Calculated properties

crystal	space group	system	functional	remark	result	experiment
AlCuPtTa	F-43m, #216	-	MACE-MPA-0 (machine-learned potential)	-	energy of formation -0.45 eV/atom	-
GeLaNPd	P4/nmm, #129	-	optPBE-vdW	-	density of states within about 0.2 eV of the Fermi level 0.431 states/eV per atom	-
Be5Ti	P6/mmm, #191	-	hybrid DFT (HSE06)	without LO-TO splitting	top optical phonon 781 cm-1	-
SbScSe3	P21/m, #11	-	TASK	-	hole mass (harmonic mean over directions) 0.611 m_e	-
Sn	Pm-3n, #223	-	mBEEF	-	volume 26.8 Å³/atom	Sn (I41/amd): volume = 27.06 Å³/atom (298 K, diffraction)
CoAl3	P4/mmm	-	EAM (force field)	-	bulk modulus 87 GPa	-
AlCuNi	Cmcm, #63	-	optB88-vdW	-	volume 12.0 Å³/atom	-
ordered In0.25Ga0.75As0.5Sb0.5	R3m, #160	-	DFT-LDA	-	density of states within about 0.2 eV of the Fermi level 0.033 states/eV per atom	-
AuCu3Sc4	P4/mmm, #123	-	PET-MAD-S 1.6 (machine-learned potential)	-	volume 17.7 Å³/atom	-
Ga2HgSe4	P-42m, #111	-	PBEsol+D3(BJ)	-	energy of formation -0.44 eV/atom	-
AuNi2	I4/mmm, #139	-	DFT (PBEsol)	-	elastic constant C12 160.7 GPa; elastic constant C13 186.2 GPa; elastic constant C33 207.1 GPa; elastic constant C44 109.2 GPa; largest spin moment on one atom 0.564 μB; Poisson's ratio (Hill average) 0.366	-
C3Mg2N6Zn	C2/m, #12	-	PET-OMat-S (machine-learned potential)	-	transverse speed of sound in a polycrystal 3.170 km/s; elastic Debye temperature 475.8 K	-
ordered Ti0.5Hf0.5N	R-3m, #166	-	DFT (PBEsol)	-	volume 10.4 Å³/atom	-
2H-Se2W	-	+4.5% [11-20]/[0001] shear strain	GFN1-xTB (tight binding)	-	energy relative to the unstrained cell 1.883 meV/atom; shear stress 0.657 GPa	-
HfN2Sc	P63/mmc, #194	-	DFT (r2SCAN)	-	density of states within about 0.2 eV of the Fermi level 0.284 states/eV per atom; energy relative to the P4/mmm structure 84.55 meV/atom	-
AgCuHgGeSe4	I-4	-1% biaxial strain in the (100) plane	hybrid DFT (HSE06)	-	calculated band gap 0.39 eV	-
MoNbSi2Y2	P-4m2, #115	-	optB88-vdW	doubtful	volume 20.0 Å³/atom	-
Ag2MgS4Si	I-42m, #121	-	vdW-DF-C09	-	calculated smallest direct gap 1.603 eV	-
NaInO2	R-3m	-	MACE-MPA-0 (machine-learned potential)	-	volume 12.9 Å³/atom	-
Pb3ZnSeTe3	Pm	-	hybrid DFT (HSE06)	-	calculated band gap 0.79 eV	-
Ca6STeSe4	C2/m	-	DFT (PBEsol)	-	volume 25.7 Å³/atom	-
Rb2SbTe4Y	P2/m, #10	-	MGGAC	-	calculated band gap 1.79 eV	-
MoTa4	R-3m, #166	ε = +2.25% along [11-20], all other strain components zero	HISS	-	calculated band gap 0.00 eV	-
Ni2P2Zr	I4/mmm, #139	-	DFT (PBEsol)	-	volume 12.7 Å³/atom	-